Computed values

According to HSE06@PBE, a 2D sheet of tin cadmium oxide (SnCdO₂) has a calculated direct band gap of 3.380 eV.
At the HSE06@PBE level, cadmium zinc telluride (CdZnTe₂) (space group P4̄m2) shows a calculated direct band gap of 1.453 eV.
According to DFT-PBEsol, titania (TiO₂) (space group P3₁21) has a calculated direct band gap of 3.472 eV. In the lab, TiO2 (anatase, I41/amd) shows a smallest direct gap of 3.5 eV.
According to GW (G0W0@PBE), argutite (germanium oxide) has a calculated direct band gap of 2.757 eV. In experiments on it, the band gap is 4.68 eV (rutile, 10 K, optical absorption).